According to DFT-PBE, CoCu$_2$Al in P4/mmm has a bulk modulus B of 158 GPa.
Measurements on CuAlSe2 (I-42d) find a bulk modulus of 84 GPa (chalcopyrite). At the PET-OMAD-S (machine-learned potential) level, chalcopyrite CuAlSe$_2$ shows a bulk modulus B of 70 GPa.
According to DFT-PBEsol, TaWC in P3m1 has a bulk modulus B of 301 GPa.
In the lab, PbTiO3 (P4mm) at ambient pressure shows a bulk modulus of 81.56 GPa. According to PET-OMAD-S (machine-learned potential), tetragonal PbTiO$_3$ (at p = 20 GPa) has a bulk modulus B of 254 GPa.
At the DFT-PBEsol level, CuAl$_3$ in Pm$\bar{3}$m shows a bulk modulus B of 101 GPa.
When CaO (Fm-3m) is measured, the bulk modulus is 111 GPa (halite, static compression). At the DFT-PBEsol level, B1 CaO shows a bulk modulus B of 116 GPa.
According to DFT-PBEsol, LiHgAs in F$\bar{4}$3m has a bulk modulus B of 53 GPa.
Experiment gives HfGeO4 (I41/a) a bulk modulus of 242 GPa (high-pressure angle-dispersive powder X-ray diffraction). According to PET-OMAD-S (machine-learned potential), scheelite-type HfGeO$_4$ has a bulk modulus B of 228 GPa.